{"formula": "CdInAlTe4", "sg": "I-4", "xc": "HSE06+D3", "computed energy band gap [eV]": 2.01}
{"formula": "Tl2ZnSnS4 (thallium zinc tin sulfide)", "sg": "I-42m", "xc": "HSE06 hybrid DFT", "computed direct gap Eg^dir [eV]": 1.27, "computed electronic band gap Eg with SOC included [eV]": 1.05}
{"formula": "MgZn2Se3 (magnesium zinc selenide)", "sg": "Cc", "case": "(13-3) facet", "xc": "r2SCAN meta-GGA", "surface formation energy [J/m2]": 0.46}
{"formula": "Cd2SeS", "sg": "P3m1", "case": "(11-20) surface", "xc": "r2SCAN meta-GGA", "surface formation energy [J/m2]": 0.36}
{"formula": "Sr3In", "sg": "P63/m", "xc": "Meep, on r2SCAN", "wire-grid extinction ratio (ER) at λ = 365 nm [dB]": 12.0, "WGP transmission T (λ = 365 nm) [%]": 55}
{"formula": "Bi3(TeO6)(BO3)", "sg": "P63", "xc": "HSE06 hybrid DFT", "formation energy from the elements [eV atom⁻¹]": -1.41}
{"formula": "Zr2WSi2 (zirconium tungsten silicide)", "sg": "P4/mbm", "xc": "r2SCAN meta-GGA", "formation energy from the elements [eV atom⁻¹]": -0.77}
{"formula": "1T-ZrSe2", "xc": "r2SCAN+rVV10", "phonon thermal conductivity κph in the direction where it is highest, from the Boltzmann equation with r2SCAN at 300 K [W/m-K]": 11.01}
{"formula": "Tl2Sn2S5 (thallium tin sulfide)", "sg": "C2/c", "xc": "r2SCAN+rVV10 with the gap of HSE06, with independent particles", "film extinction coefficient at 193 nm": 2.23, "refractive index n of the film at 193 nm": 2.07}
{"formula": "intermetallic YCu2", "sg": "Imma", "xc": "DFT (PBEsol)", "logarithmic average phonon frequency ω_log [meV]": 11.4, "clean-limit London penetration depth [nm]": 54, "ξ_clean [nm]": 3863, "λ × mean-squared phonon energy [meV²]": 75}
{"formula": "Cr2GaC MAX phase", "sg": "P63/mmc", "case": "start: r²SCAN", "xc": "G0W0@r2SCAN", "hot-electron lifetime at 2 eV (G0W0) [fs]": 2.04, "electron inelastic mean free path λ at 2 eV in the G0W0 approximation [nm]": 0.7, "inelastic lifetime τ of 2 eV holes in the G0W0 approximation [fs]": 3.7, "inelastic mean free path (IMFP) of 2 eV holes from G₀W₀ [nm]": 1.2, "electron inelastic mean free path λ at 5 eV in the G0W0 approximation [nm]": 0.6}
{"formula": "Sc3TaN4 (scandium tantalum nitride)", "sg": "Cmmm", "case": "(201) facet", "xc": "r2SCAN meta-GGA", "electron work function [eV]": 2.12}
{"formula": "Lu2WO6 (lutetium tungsten oxide)", "sg": "P42/mnm", "xc": "HSE06 hybrid DFT", "computed direct gap Eg^dir [eV]": 4.20, "ρ [g/cm^3]": 8.95, "signed distance to the hull of all other phases (positive above) [meV atom⁻¹]": 61}
{"formula": "LaGe (lanthanum germanide)", "sg": "Pnma", "xc": "DFT (PBEsol)", "ρ [g/cm^3]": 6.78, "signed distance to the hull of all other phases (positive above) [meV atom⁻¹]": 20, "density of states at the Fermi energy [per eV per atom]": 0.86}
{"formula": "LaAu3In4", "sg": "P4/mmm", "case": "wavelength: 300, thickness: 10", "xc": "PBEsol, for the best-conducting or the mean polarisation", "ħω_p of the lowest plasmon (most conductive polarisation or polarisation average) [eV]": 10.80}
{"formula": "intermetallic Zr4CuAl", "sg": "I422", "xc": "r2SCAN, from the optical spectrum", "ωp,intra [eV]": 2.31}
{"formula": "BiScTe3", "sg": "R3m", "xc": "r2SCAN+rVV10", "ρ [g/cm^3]": 6.53, "signed distance to the hull of all other phases (positive above) [meV atom⁻¹]": 24, "E_coh [eV atom⁻¹]": 3.66}
{"formula": "BaCaCrF7", "sg": "P21/c", "xc": "HSE06 hybrid DFT", "thermal-conductivity-weighted median phonon mean free path at 300 K from HSE06 BTE calculations [nm]": 7.9, "relative weight of the four-phonon channel in the scattering of phonons that carry heat, from HSE06-based Boltzmann transport at 300 K [%]": 15.0}
{"formula": "K2AuP (potassium gold phosphide)", "sg": "Cmcm", "xc": "r2SCAN meta-GGA", "computed energy band gap [eV]": 1.16}
{"formula": "Zn4V2O9", "sg": "P21", "xc": "r2SCAN meta-GGA", "ρ [g/cm^3]": 4.67, "signed distance to the hull of all other phases (positive above) [meV atom⁻¹]": 8, "E_coh [eV atom⁻¹]": 4.79}
{"formula": "chalcopyrite ZnGeAs2", "sg": "I-42d", "case": "wavelength: 940, thickness: 600, diameter: 5, bias: 1.2, gap: HSE06, bands: hse06, shift: 0.1", "xc": "a photodiode's simulation (drift-diffusion from r2SCAN+rVV10 and HSE06, with an input set by hand)", "remark": "with an input set by hand", "photodetector bandwidth [GHz]": 104.75, "QE at 940 nm [%]": 57, "bandwidth × quantum efficiency [GHz]": 59.53, "saturation current density J_sat [A/cm²]": 42779.2}
{"formula": "Ni2FeSbO6", "sg": "R3", "xc": "r2SCAN meta-GGA", "G [GPa]": 88, "Young's modulus of elasticity [GPa]": 231}
{"formula": "K2Hg3F8 (potassium mercury fluoride)", "sg": "C2/m", "xc": "HSE06 hybrid DFT", "computed direct gap Eg^dir [eV]": 3.85}
{"formula": "NaS2 (sodium sulfide)", "sg": "I-42d", "xc": "Boltzmann equation in r2SCAN", "r2SCAN BTE coherent share of κ_lat at 300 K [%]": 49.00, "κL,max/κL,min at 300 K (r2SCAN, BTE)": 1.30, "smallest eigenvalue of the κL tensor at 300 K (r2SCAN-BTE) [W/m-K]": 0.53, "r2SCAN BTE mode-averaged phonon linewidth normalized by frequency at 300 K [%]": 7.00, "κl,avg at T = 300 K (r²SCAN) [W/m-K]": 0.63}
{"formula": "Ag2HgGeTeS3", "sg": "P1", "xc": "r2SCAN+rVV10", "remark": "with spin-orbit coupling", "signed distance to the hull of all other phases (positive above) [meV atom⁻¹]": 41}
{"formula": "hexagonal perovskite BaNiO3", "case": "element: O, hole: whole", "xc": "r2SCAN, with a whole hole", "O K-edge E0 (first inflection, FCH) [eV]": 528.8, "O K-edge first-peak energy with a full core hole [eV]": 529.2, "O K-edge XANES first-peak cross section (full core hole) [Mb]": 1.497, "O K-edge XANES main peak position with a full core hole [eV]": 529.2}
{"formula": "NiMnF6 (nickel manganese fluoride)", "sg": "R-3", "case": "start: r²SCAN", "xc": "spin-polarised G0W0@r2SCAN", "E(lowest empty d) − E_CBM (G0W0, r2SCAN starting point) [eV]": 0.00}
{"formula": "intermetallic YbNi2", "sg": "Fd-3m", "xc": "r2SCAN meta-GGA", "mean atomic volume [Å³/atom]": 14.6, "measured": "volume = 14.91 Å³/atom (diffraction)"}
{"formula": "alpha-Al2O3", "xc": "r2SCAN meta-GGA", "bulk modulus B [GPa]": 256, "measured": "bulk modulus = 257 GPa (corundum, isothermal)"}
{"formula": "Ag10Si4O13", "sg": "P-1", "xc": "r2SCAN meta-GGA", "G [GPa]": 16, "Young's modulus of elasticity [GPa]": 44}
{"formula": "chalcopyrite CuGaTe2", "sg": "I-42d", "case": "temperature: 300", "xc": "r2SCAN meta-GGA", "phonon thermal conductivity κph in the direction where it is highest, from the Boltzmann equation with r2SCAN at 300 K [W/m-K]": 11.88, "isotopically pure average lattice thermal conductivity at 300 K (r2SCAN, BTE) [W/m-K]": 12.11, "proportion of heat-carrying phonon scattering due to four-phonon interactions in an r2SCAN BTE calculation at 300 K [%]": 14.9, "thermal-conductivity-weighted median phonon mean free path at 300 K from r2SCAN BTE calculations [nm]": 175.9, "lattice thermal conductivity κa at 300 K from r2SCAN BTE calculations [W/m-K]": 11.86, "b-axis κl at T = 300 K obtained by solving the BTE with the r²SCAN functional [W/m-K]": 11.86, "measured": "thermal conductivity = 6.7 W/(m K) (300 K, less the electrons' part, lattice part)"}
{"formula": "intermetallic ThCo3", "sg": "R-3m", "xc": "r2SCAN+DMFT at 600 K with a fixed double counting, paramagnetic, with an assumed rate for phonons", "remark": "with mostly assumed scattering", "DMFT resistivity at 600 K [μΩ-cm]": 95}